Computed values

| Formula | Space group | Functional | Result | experiment |
|---|---|---|---|---|
| Ag2Sn2Si3As6 | I-42m, no. 121 | DFT-r2SCAN | formation energy -0.08 eV/atom | - |
| RbNaSnSbBr | R3m, no. 160 | HSE06+D3 | formation energy -0.92 eV/atom | - |
| Ba3Th3Au6Sb8 | R3, no. 146 | DFT-HSE06 | calculated least direct gap 1.14 eV | - |
| ZnGa2GeN4 | I-4, no. 82 | DFT-HSE06 | calculated band gap 2.87 eV | ZnGa2GeN4 (alloy, P63mc): band gap = 3.02 eV |
| Fe2Co | P-3m1, no. 164 | DFT-r2SCAN | largest atomic moment 2.95 μB; magnetisation 2.45 T; size of the spin polarisation at Fermi level 32 %; lead of parallel spins over the best other order 267 meV per magnetic atom | Fe2Co (phase not stated): saturation magnetisation = 2.43 T (298 K, saturation induction, approximate composition) |
| TeO2 (tellurium(IV) oxide) | P212121, no. 19 | r2SCAN+D4 | scattering efficiency of the strongest Raman line above 50 cm⁻¹ 814.8 10⁻⁹ per cm and steradian; scattering efficiency of all the Raman lines above 50 cm⁻¹, longitudinal ones aside 2990.1 10⁻⁹ per cm and steradian; share of the strongest Raman line in the spectrum's area 27 %; highest vibration at Γ, without the longitudinal shift 814 cm⁻¹ | TeO2 (P43212): highest zone-centre phonon = 786 cm⁻¹ (single crystal, 85 K, Raman scattering) |
| SrRh4B4 | Cmmm, no. 65 | DFT-PBEsol | net magnetic moment 0.00 μB/atom | - |
| Ag3Sn5P6 | I-43m, no. 217 | DFT-r2SCAN | calculated band gap 0.79 eV | - |